We ran r²SCAN on InCuPdMn in #216 and found that its average volume per atom is 16 Å³/atom.
We ran r²SCAN on PdBa in #63 and found that its average volume per atom is 31 Å³/atom.
When ZrCuTlS$_3$ in #63 is calculated with r2SCAN+rVV10, the average volume per atom is 21 Å³/atom.
We ran r2SCAN+rVV10 on CdKRb$_2$Cl$_5$ in #25 and found that its average volume per atom is 32 Å³/atom.
We ran r2SCAN+rVV10 on K$_2$CsP in #225 and found that its average volume per atom is 33 Å³/atom.
When CaCsAs in #129 is calculated with r²SCAN, the average volume per atom is 37 Å³/atom.
When fergusonite NbYO$_4$ is calculated with HSE06, the average volume per atom is 12 Å³/atom. When it is measured, the volume is 12.36 Å³/atom (diffraction).
We ran PBE on Fe$_2$O$_3$ in #152 and found that its average volume per atom is 16 Å³/atom. In experiments on Fe2O3 (R-3c), the volume is 10.09 Å³/atom (diffraction).
When ZnNa$_2$Ge in #63 is calculated with PBE, the average volume per atom is 24 Å³/atom. Measurements on ZnNa2Ge (Cmcm) find a volume of 23.45 Å³/atom (167 K, diffraction).
We ran PBE on NiDyGe in #62 and found that its average volume per atom is 18 Å³/atom.
We ran r2SCAN+rVV10 on AuAgBr$_4$ in #72 (ISPIN = 1) and found that its average volume per atom is 28 Å³/atom.
When SnK$_2$P$_2$ in #72 is calculated with PBE, the average volume per atom is 32 Å³/atom.
When rhombohedral PbNb2O6 in R3m is calculated with HSE06, the average volume per atom is 14 Å³/atom. In the lab, it shows a volume of 13.62 Å³/atom (diffraction).
We ran r²SCAN on Pd$_2$Y in #227 and found that its average volume per atom is 19 Å³/atom.
We ran PBE on Na$_2$O$_2$ in #194 and found that its average volume per atom is 13 Å³/atom. In experiments on Na2O2 (P-62m), the volume is 12.40 Å³/atom (diffraction).
When ScRbF$_4$ in #63 is calculated with r2SCAN+rVV10, the average volume per atom is 17 Å³/atom.